With r2SCAN meta-GGA, we obtain for ordered LiCd0.75Zn0.25P (space group Pmn21, No. 31) an average volume per atom of 17.8 Å³ per atom.
Calculations on ScOBr (space group Pmmn) with vdW-DF3-opt2 yield an average volume per atom of 20.1 Å³ per atom. When ScOBr (Pmmn) is measured, the volume is 20.36 Å³/atom (293 K, diffraction).
With r²SCAN+rVV10, we obtain for BaSeS (space group C2, No. 5) an average volume per atom of 31.2 Å³ per atom.
With r2SCAN meta-GGA, we obtain for Cs2BaF4 (space group I-42d) an average volume per atom of 21.8 Å³ per atom.
Calculations on CaPt3Si2 (space group P6/mmm) with GGA-PBE yield an average volume per atom of 17.4 Å³ per atom.
With r²SCAN+rVV10, we obtain for Ag3SBr4Cl (space group Cm, No. 8) (no spin) an average volume per atom of 26.1 Å³ per atom.
With r²SCAN+rVV10, we obtain for SnS2 (tin disulfide) (space group I41/amd, No. 141) an average volume per atom of 24.6 Å³ per atom.
With r2SCAN meta-GGA, we obtain for ThBiSb (space group Pnma) an average volume per atom of 31.2 Å³ per atom.
With r2SCAN meta-GGA, we obtain for AlAg2Ti2 (space group I4/mmm, No. 139) an average volume per atom of 16.7 Å³ per atom.
Calculations on AgAsS (space group Pnma, No. 62) with r2SCAN meta-GGA yield an average volume per atom of 23.4 Å³ per atom.
With HSE06 hybrid DFT, we obtain for LuAsO4 (space group I41/a) an average volume per atom of 11.3 Å³ per atom. In experiments on LuAsO4 (I41/amd), the volume is 12.53 Å³/atom (diffraction).
With r2SCAN meta-GGA, we obtain for RhNbO4 (space group I41md) an average volume per atom of 11.2 Å³ per atom.
With rev-vdW-DF2, we obtain for YSr2H7 (space group P3m1, No. 156) an average volume per atom of 12.9 Å³ per atom.
With r2SCAN meta-GGA, we obtain for Pt2IrNi2Y (space group Cmmm, No. 65) an average volume per atom of 16.0 Å³ per atom.
Calculations on Sr2GaSn (space group Amm2) with r2SCAN meta-GGA yield an average volume per atom of 33.0 Å³ per atom.
With r²SCAN+rVV10, we obtain for CaCu2Al3 (space group P6/mmm) an average volume per atom of 16.8 Å³ per atom.
With r2SCAN meta-GGA, we obtain for Ca3C3O (space group P4/mmm, No. 123) an average volume per atom of 14.6 Å³ per atom.
With GGA-PBE, we obtain for Pt2SrSi2 (space group I4/mmm, No. 139) an average volume per atom of 18.9 Å³ per atom.
With r²SCAN+rVV10, we obtain for PdTaTe5 (space group Cmcm, No. 63) an average volume per atom of 28.1 Å³ per atom.
With r2SCAN meta-GGA, we obtain for BiBeHBO4(OH) (space group P1) an average volume per atom of 9.5 Å³ per atom.
Calculations on WI2F6 (space group C2/m, No. 12) with optB86b-vdW yield an average volume per atom of 22.7 Å³ per atom.
Calculations on BiInSe3 (space group P21/m) with HSE06+D3 yield an average volume per atom of 25.7 Å³ per atom.
Calculations on PdRaH2 (space group P4/mbm, No. 127) with r²SCAN+rVV10 yield an average volume per atom of 17.2 Å³ per atom.
With r2SCAN meta-GGA, we obtain for Mo2PbTl2O8 (space group R-3m, No. 166) an average volume per atom of 17.6 Å³ per atom.